Simulation summary

MgO, (001)-oriented film, thickness ≈ 8 Å | DFT (LDA) | lattice parameter along the a axis 2.943 Å | nearest-neighbor distance averaged over all atoms 2.074 Å | vertical height h between the lowest and highest atoms 6.291 Å
Sr2Ca2SiGe (Pmn21) | DFT (PBEsol) | lattice parameter along the a axis 4.901 Å | b-axis length 8.005 Å | lattice parameter c 9.046 Å
TaNbP2 (P-6m2), Hf substituting for Ta, 1 in 9 | DFT (PBE) | lattice parameter along the a axis 3.332 Å | lattice parameter c 6.691 Å | average nearest-neighbor distance at the 6-coordinate dopant site 2.588 Å | volume change per atom 0.773 %
Zr2TiN3 (P-3m1), Fe on the Ti site (Fe_{Ti}), 1 in every 4 substituted | DFT (PBEsol) | lattice parameter along the a axis 3.162 Å | lattice parameter c 7.627 Å | average nearest-neighbor distance at the 6-coordinate dopant site 2.216 Å | volume change per atom 0.151 %
Sn2Ge3Si3 (Cm) | DFT (PBEsol) | lattice parameter along the a axis 13.50 Å | b-axis length 4.098 Å | lattice parameter c 7.113 Å | β (conventional cell) 99.88 °
In2Te3 (R-3m) | PBE+D3(BJ) | lattice parameter along the a axis 4.273 Å | lattice parameter c 28.14 Å | D_calc 6.854 g/cm^3 | nearest-neighbor distance averaged over all atoms 2.942 Å | mean interlayer spacing ⟨d⟩ 9.382 Å; vs measured: a = 4.27, c = 29.65 Å (tetradymite type, high-pressure phase); In2Te3 (fcc, F-43m): density 5.78 g/cm³
Ta3W2Cr3N4 (P4mm), C on the N site (C_{N}) (next to 5 Ta and 1 W), x_C = 25% | DFT (PBE) | lattice parameter along the a axis 3.040 Å | lattice parameter c 14.99 Å | average nearest-neighbor distance at the 6-coordinate dopant site 2.197 Å | volume change per atom 0.765 %
Mg3P2 (Pn-3m) | DFT (r2SCAN) | lattice parameter along the a axis 5.982 Å | D_calc 2.093 g/cm^3 | nearest-neighbor distance averaged over all atoms 2.590 Å | closest atom–atom distance 2.590 Å; vs measured: a = 5.92 Å (diffraction); Mg3P2 (Ia-3): density 2.02 g/cm³